Simulation summary

## 2H-AlP, (10-10) facet, slab thickness = 10.0 Å
HSE06@PBE results
computed bandgap energy: 2.59 eV
lab value: bulk AlP (sphalerite, F-43m): band gap = 2.5 eV (298 K)

## tetragonal ordered NaBr0.5Cl0.5 (space group #123)
GGA-PBEsol results
computed bandgap energy: 4.48 eV

## cubic RbAu (space group #221), (110) facet, slab thickness = 17.8 Å
vdW-DF-C09 results
remark: doubtful: the gap is so narrow that the bands may be crossed or inverted
computed bandgap energy: 0.09 eV

## In2NP, (100) thin film, around 8 Å in thickness, indices relative to the ordered structure's axes
HSEsol results
computed bandgap energy: 1.60 eV

## monoclinic NbW2Mo3 (space group #12), (100) facet, slab thickness = 4.7 Å
r²SCAN results
computed bandgap energy: 0.00 eV

## MgZnO2, (001) film, about 11 Å thick, with Hg for the outermost Zn
HSE06 results
computed bandgap energy: 0.80 eV

## tetragonal Ni2HgSi (space group #123), (110) facet, slab thickness = 8.1 Å
GGA-PBE results
computed bandgap energy: 0.00 eV

## Ba3GaN3, (0001) thin film, thickness ≈ 8 Å, indices referred to the ordered cell, In substituted for the outermost Ga
HSE06 results
computed bandgap energy: 1.42 eV

## Zr3S4Se2 (space group C2/m)
PBE0@PBE results
computed bandgap energy: 1.96 eV

## ZrPt3Se8, atomically thin sheet
HSE06@PBE results
computed bandgap energy: 1.19 eV

## monoclinic Na2Be2O3 (space group #14), (001) facet, slab thickness = 4.9 Å
HSE06@PBE results
computed bandgap energy: 4.50 eV

## triclinic Ge2SnSiO8 (space group #1)
GGA-PBEsol results
computed bandgap energy: 3.37 eV

## hexagonal SnSSe (space group #186)
HSE06@PBE results
computed bandgap energy: 1.19 eV
lab value: SnSSe (alloy, P-3m1): band gap = 1.59 eV (nanostructure, diffuse reflectance)

## rhombohedral NaLiTa2O6 (space group #146)
rSCAN results
computed bandgap energy: 3.79 eV

## weberite-type Na2NiGaF7
HSE06 results
remark: not the ground state
computed bandgap energy: 5.66 eV

## trigonal Ga3Al2InN6 (space group #157)
RPBE results
computed bandgap energy: 1.94 eV

## ScCd3, (0001) thin film, ~10 Å thick
r²SCAN results
computed bandgap energy: 0.00 eV

## orthorhombic CsO3Cl (space group #31), (100) facet, slab thickness = 6.6 Å
HSE06@PBE results
computed bandgap energy: 6.55 eV

## Zr2PbSiO8 (space group I-4m2)
HSE06@PBE results
computed bandgap energy: 3.86 eV

## monoclinic ordered Zr0.5Ti0.5S2 (space group #11), (010) facet, slab thickness = 5.5 Å
HSE06 results
computed bandgap energy: 1.26 eV

## half-Heusler TiCoAs
HSE06 results
computed bandgap energy: 1.70 eV

## beta-Ge3N4 (space group #176), (0001) facet, slab thickness = 7.7 Å
GGA-PBE results
computed bandgap energy: 0.79 eV

## rocksalt ScN (space group #225), (110) facet, slab thickness = 6.3 Å
GGA-PBEsol results
computed bandgap energy: 0.86 eV
lab value: bulk ScN (Fm-3m): band gap = 0.9 eV

## rocksalt SrSe
AM05 results
computed bandgap energy: 2.13 eV
lab value: optical gap = 3.73 eV (NaCl type, 300 K, absorption edge)

## monoclinic HfTiN2Br2 (space group #11)
HSE06 results
computed bandgap energy: 2.17 eV

## In2Al3PAs4 (space group Imm2), (010) surface, 6.2 Å film
GGA-PBE results
remark: doubtful: the gap is so narrow that the bands may be crossed or inverted
computed bandgap energy: 0.08 eV

## BaPb3 (space group R-3m)
PBE+D3(BJ) results
computed bandgap energy: 0.00 eV
lab value: band gap = 0 eV (a metal, no gap)

## monoclinic TaVO5 (space group #11)
HSE06 results
computed bandgap energy: 2.99 eV

## Co4IrPtNi2Si8 (space group Cm)
GGA-PBEsol results
computed bandgap energy: 0.00 eV

## monoclinic ZnSnO3 (space group #12)
HSE06@PBE results
computed bandgap energy: 2.35 eV
lab value: ZnSnO3 (phase not stated): band gap = 3.5 eV (1e+20 carriers per cm³)

## orthorhombic PdPtS2 (space group #25), (110) facet, slab thickness = 12.1 Å
GGA-PBEsol results
computed bandgap energy: 0.26 eV

## cubic Sr2ZrTiO6 (space group #225)
r²SCAN results
computed bandgap energy: 3.03 eV